Mo2OF4 (space group Cc)
functional: r²SCAN+U
net spin moment: 0.00 Bohr magnetons per atom

Ba₈Sc₂Cr₄Hf₅Ge₂V₂O₂₀ (space group P4/mmm, #123), double counting: following, bands: pbesol, kelvin: 600
functional: PBEsol+DMFT at 600 K, paramagnetic
DMFT spectral gap in the paramagnetic state: 0.0 eV
mass renormalisation factor within DMFT: 2.46
γ_DMFT per f.u.: 80.3 mJ/(mol K²)
DMFT persistent local moment: 1.50 Bohr magnetons
DMFT local moment μ_loc (instantaneous): 2.55 Bohr magnetons

La2S3 (space group P-4m2), no spin
functional: r²SCAN+rVV10
ΔEf: -2.47 eV atom⁻¹
experiment: La2S3 (phase not stated): formation enthalpy = -1230 kJ/mol (298 K)

SrCaAu₂As₂(112̄2) (space group P6̄m2, #187)
functional: r²SCAN+rVV10
γ_surf: 1.01 J/m2

nevskite (BiSe), (0001)-oriented surface
functional: r²SCAN+rVV10
γ_surf: 0.15 J/m2

GdCo₃B₂ (space group P6/mmm, #191)
functional: r²SCAN
V/N: 10.8 Å³ per atom
experiment: volume = 11.29 Å³/atom (diffraction)

L10 MnGa (space group P4/mmm, #123)
functional: r²SCAN
density ρ: 7.31 g/cc
decomposition energy ΔEd (compound minus competing phases): -52 meV per atom
cohesive energy: 3.27 eV atom⁻¹
density of states at the Fermi level: 0.33 per eV per atom

MnSiN₂ (space group I4̄2d, #122)
functional: r²SCAN
bulk modulus K: 195 GPa

TiO(SO₃) (space group P2₁/c, #14)
functional: r²SCAN
V/N: 13.2 Å³ per atom

Hf₂SiN₄ (space group Pmma, #51)
functional: r²SCAN
net spin moment: 0.00 Bohr magnetons per atom

Rh₅Sn₃ (space group Pbam, #55)
functional: r²SCAN
elastic shear modulus: 62 GPa
Young's modulus: 168 GPa

TaFe₃Ir₄Sb₄ (space group P4̄3m, #215)
functional: r²SCAN
spin-spiral energy gain over the lowest collinear state: 0.0 meV per magnetic atom
spin rotation per unit length along the spiral propagation direction: 0 ° per nm
angle away from parallel or antiparallel alignment for the spiral's nearest rotating spins: 0.00 deg